Computed values

With PBE+U, we obtain for Co₂LaGd₂ (R3̄) a net spin moment of 2.89 μB per atom.
With PBE, we obtain for TiCrB (P-62m) (on the lattice of TiCrP) a net spin moment of 0.40 μB per atom.
Calculations on Mn₃LiNaO₆ (C2) (uniaxially strained by +1% along [100]) with PBEsol yield a net spin moment of 0.45 μB per atom.
With PBE, we obtain for SnAgCo₂ (Fm3̄m) (remark: not the ground state) a net spin moment of 0.41 μB per atom.
Calculations on CrVSe₂ (C2/m) (+2.4% [010] uniaxial strain, lateral dimensions fixed) with PBE yield a net spin moment of 0.00 μB per atom.
With PBE, we obtain for Mn₃Cd₂MgTe₆ (P4/mmm) (under an applied pressure of 3 GPa) a net spin moment of 1.14 μB per atom.
With rVV10, we obtain for Ni₂BaPAs (P4mm) (spins antiparallel between neighbouring (100) planes) a net spin moment of 0.00 μB per atom.
With PBE, we obtain for NiBaGe (Pnma) a net spin moment of 0.00 μB per atom.
With LDA, we obtain for Co₂Fe (P6̄m2) (under an applied pressure of 8 GPa) a net spin moment of 0.49 μB per atom.
Calculations on Ni₆PtFe (Fm3̄m) (uniaxially strained by -3% along [111]) with PBEsol yield a net spin moment of 0.86 μB per atom.
With r2SCAN, we obtain for MnSrC₂O₆ (R3̄m) a net spin moment of 0.00 μB per atom.
With HSE06, we obtain for MnSnBa₂O₆ (P4/mmm) (remark: not the ground state) a net spin moment of 0.30 μB per atom.
With PBE, we obtain for VHf₂N₃ (I4/mmm) a net spin moment of 0.25 μB per atom.
Calculations on B2 NiMn (Pm-3m) with PBE yield a net spin moment of 2.19 μB per atom.
With PBE+U, we obtain for VTiO₄ (Cmmm) ((100)-plane biaxial strain: +1.6%) a net spin moment of 0.17 μB per atom.
With r2SCAN, we obtain for Fe₂Li₂TeO₆ (C2/m) a net spin moment of 0.00 μB per atom.
Calculations on Al₂Mo (Fm3̄m) with r2SCAN (remark: doubtful) yield a net spin moment of 0.61 μB per atom.
With PBE+U, we obtain for V₃CoO₇ (R3̄) a net spin moment of 0.00 μB per atom.
With r2SCAN, we obtain for Rh₄V₃CaO₁₂ (Im3̄) a net spin moment of 0.25 μB per atom.
With LDA, we obtain for GaAlV₂O₆ (R3) a net spin moment of 0.24 μB per atom.
With PW91, we obtain for Co₄Ir (I4/mmm) a net spin moment of 1.19 μB per atom.
Calculations on Pt₆FeMn (P4/mmm) ((100)-plane biaxial strain: -1.6%) with PBEsol yield a net spin moment of 1.09 μB per atom.
With PBE, we obtain for C15 Fe₂Zr (Fd3̄m) a net spin moment of 0.98 μB per atom. As measured, Fe2Zr (Fd-3m) has a saturation moment per atom of 1.047 μB (4.2 K, saturation magnetization).
Calculations on Y3ZrFe14B6 (P6/mmm) with PBE yield a net spin moment of 0.89 μB per atom.
With WC, we obtain for AlFe₂Mo (Fm3̄m) (remark: not the ground state) a net spin moment of 0.19 μB per atom.
With WC, we obtain for VSe (P6₃/mmc) (remark: not the ground state) a net spin moment of 1.11 μB per atom.
Calculations on BaSrDyTaO6 (F-43m) with PBE yield a net spin moment of 0.50 μB per atom.
Calculations on IrRuTa₂O₈ (Cmmm) with LAK yield a net spin moment of 0.09 μB per atom.
Calculations on Gd₂O₂Se (I4/mmm) with WC yield a net spin moment of 2.80 μB per atom.
With RPBE, we obtain for CoRh (P4/mmm) (at 6 GPa) a net spin moment of 0.93 μB per atom.
Calculations on TiReFeRh (P4mm) with LDA (remark: doubtful) yield a net spin moment of 0.28 μB per atom.
Calculations on Co₂RhNi (P3m1) with PBEsol yield a net spin moment of 1.15 μB per atom.